Formula, Symmetry, Case, Functional, Remark, Result, experiment
RhBiSe (rhodium bismuth selenide), No. 198, (111) in-plane biaxial strain of +3%, sX-LDA, -, calculated band gap 0.19 eV, -
NaLi₂AcP₂ (sodium lithium actinium phosphide), No. 164, -, GGA-PBEsol, -, energy of formation -0.91 eV per atom, -
Pb₆Ge₃Si₅, No. 160, -, r²SCAN, -, volume 29.0 Å³ per atom, -
V-Nb-W compound V₁₀NbW, No. 10, -, HSE, -, calculated band gap 0.00 eV, -
Ba-La-Ta-Ir compound Ba₃LaTa₄Ir₄, No. 107, -, r²SCAN, -, energy of formation -0.41 eV per atom, -
MgBeZn₄S₆ (magnesium beryllium zinc sulfide), No. 8, uniaxial strain ε = -1% along [100], GGA-PBEsol, -, volume 18.7 Å³ per atom, -
BaSrIrO₄ (barium strontium iridium oxide), No. 63, -, GGA-PBEsol, -, energy of formation -2.00 eV per atom, -
PdNb₂S₆ (palladium niobium sulfide), No. 12, at 2 gigapascals, rVV10, -, density of states within about 0.2 eV of the Fermi level 0.173 states/eV per atom, -
InGa₅N₅As, No. 156, -, PET-OMAD-S (machine-learned potential), doubtful: it includes the strain energy of another functional's geometry, energy of formation -0.41 eV per atom, -
Ga₂AlAs₃ (gallium aluminum arsenide), No. 8, -, GGA-PBEsol, -, mean electron mass 0.06 electron masses, -
FeInO4, P21/c, on the lattice of RuInO4, vdW-DF-cx, -, density of states within about 0.4 eV of the Fermi level 0.344 states/eV per atom; spin polarisation near the Fermi level -13.94 %; largest spin moment on one atom 2.286 μB, -
Zr₂MnS₄ (zirconium manganese sulfide), No. 227, AFM stacking of FM (001) layers, SCAN+rVV10, -, net moment 0.00 μB per atom, -
Nb-Ru-Ir compound NbRuIr₂, No. 123, -, r²SCAN, -, volume 14.7 Å³ per atom, -
Y₂HfO₅ (yttrium hafnium oxide), No. 63, (001) in-plane biaxial strain of -1.2%, PBE0@PBE, -, calculated smallest direct gap 6.807 eV, -
wurtzite-derived Mg₂PN₃, -, (100) in-plane biaxial strain of -1.2%, MACE-MPA-0 (machine-learned potential), -, volume 10.9 Å³ per atom, unstrained Mg2PN3 (Cmc21): volume = 10.87 Å³/atom (diffraction)
Cr-Rh-Cu-Al compound CrRh₄CuAl₂, No. 123, -, LDA, -, density of states within about 0.2 eV of the Fermi level 0.645 states/eV per atom; spin polarisation near the Fermi level 62.14 %; largest spin moment on one atom 2.019 μB, -